Calculated properties

Calculations on P3 Tc1 in Pnma, No. 62 with DFT-HSE06 yield a calculated E_g (direct) of 0.94 eV and a calculated band gap with SOC of 0.90 eV.

Calculations on Ag1 Ga5 S8 in P-42m, No. 111 with DFT-HSE06 yield a calculated E_g (direct) of 2.58 eV, a volumetric mass density of 3.82 g/cm3 and an E_compound − E_competing phases of 5 meV/atom.

Calculations on Cs2 Se3 Zr1 in Cmcm, No. 63 with DFT-HSE06 yield a calculated E_g (direct) of 2.14 eV and a calculated band gap with SOC of 2.12 eV.

Calculations on coesite (silica) with DFT-HSE06 yield a calculated E_g (direct) of 7.90 eV. In the lab, SiO2 (P42/mnm) shows an optical gap of 8.75 eV (single crystal, 290 K, optical absorption threshold).

With DFT-HSE06, we obtain for Mg4HgS5 in R3m a calculated E_g (direct) of 2.28 eV, a volumetric mass density of 3.26 g/cm3 and an E_compound − E_competing phases of 23 meV/atom.

With DFT-HSE06, we obtain for Li5PS4Cl2 in Amm2 a calculated E_g (direct) of 3.94 eV.

Calculations on Ga2 S1 Se2 in Imm2, No. 44 with DFT-HSE06 yield a calculated E_g (direct) of 2.48 eV.

Calculations on ferrous pyrophosphate in P21/c, No. 14 with DFT-HSE06 yield a calculated E_g (direct) of 4.20 eV, a volumetric mass density of 3.81 g/cm3 and an E_compound − E_competing phases of -12 meV/atom.